GaSe, sheet, under +2% of biaxial strain in its plane; HSE06 hybrid DFT; conduction band minimum below the vacuum level: 3.59 eV
rock-salt calcium selenide (001), slab thickness = 5.9 Å; DFT (PBE); conduction band minimum below the vacuum level: 2.47 eV; vs lab value: CaSe (Fm-3m): electron affinity 2.32 eV (temperature dependence of conductivity and thermionic emission)
PtSnS$_{2}$Se$_{2}$ [Pm, monoclinic], two-dimensional (2D) nanosheet, layer count 3; HSE06@PBE (remark: doubtful); conduction band minimum below the vacuum level: 4.30 eV
ZnGePAs [R3m], (11-20) surface, 7.8 Å film; PBE+D3; conduction band minimum below the vacuum level: 4.58 eV